Calculated properties

Compound & Space group & Case & Functional & Calculated band-gap energy [eV] & experimental value \\
\hline
Pb₃Ti₂SnO₉ & Pm & - & HSE06 & 3.48 & - \\
TiVO₄ & Pmc2₁ & +1% biaxial strain in the (001) plane & PBE & 0.00 & - \\
BN & P6₃/mmc & +2% biaxial strain in the (0001) plane & PBE0@PBE & 5.43 & unstrained BN (hexagonal, P63/mmc): band gap 6.4 eV (approximate) \\
TiO2 & P6222 & +1.5% shear strain between [1-100] and [11-20] & LDA & 3.37 & unstrained TiO2 (phase not stated): band gap 3.2 eV (bulk) \\
CaCu₂S₂ & I4/mmm & - & rSCAN & 1.35 & - \\
In₂GaN₃ & P-3m1 & - & r²SCAN & 1.15 & - \\
Ag₅CuSn₂ & Pmm2 & - & rSCAN & 0.00 & - \\
Mg₂PBr & R3m & -3% biaxial strain in the (11-20) plane, other dimensions held & HSE06@PBE & 1.10 & - \\
MgO & Fm-3m & +3% biaxial strain in the (001) plane & PBEsol & 4.21 & unstrained MgO (rock salt, Fm-3m): band gap 7.7 eV \\
LiAu₂SbI₆ & P4/m & - & MS2 & 0.16 & - \\
AlB₃N₄ & C2/m & +0.5% biaxial strain in the (001) plane & PBE0@PBE & 4.75 & - \\
GaAlAsSb & R3m & - & PBEsol & 0.20 & - \\
PbZn₄Se₅ & R3m & - & B3LYP & 1.69 & - \\
ZrGeTe₄ & Cmc2₁ & +0.75% shear strain between [100] and [001] & HSE06@PBE & 0.71 & unstrained ZrGeTe4 (Cmc21): band gap 0.5 eV (photoresponse onset) \\
HfNbTi₂O₈ & Pmmm & -1.2% biaxial strain in the (001) plane & PBEsol & 0.00 & - \\
CaSnTi₂O₆ & P4/mmm & - & HSE06 & 2.67 & - \\
W₃TiS₅Se₃ & P3m1 & - & r²SCAN & 0.00 & - \\
HfSeTe & P-3m1 & - & PBE+D3(BJ) & 0.00 & - \\
ScGa₂Al₅N₈ & P-42m & - & SCAN & 3.65 & - \\
TiMoCoAl & Pmmm & +3% biaxial strain in the (010) plane & PBE & 0.00 & - \\
Pb₃Sn₅ & C222 & - & LDA & 0.00 & - \\
ScInO₃ & R32 & -1% biaxial strain in the (0001) plane & PBE & 2.86 & - \\
InAlN2 & P3m1 & - & PBEsol & 0.93 & Al0.5In0.5N (alloy, wurtzite, P63mc): optical gap 2.56 eV (film, sputtered on sapphire, degenerate n-type 10^20-10^21 cm-3, Burstein-Moss shifted) \\
AuBiTe₂ & P3m1 & - & LAK & 0.00 & - \\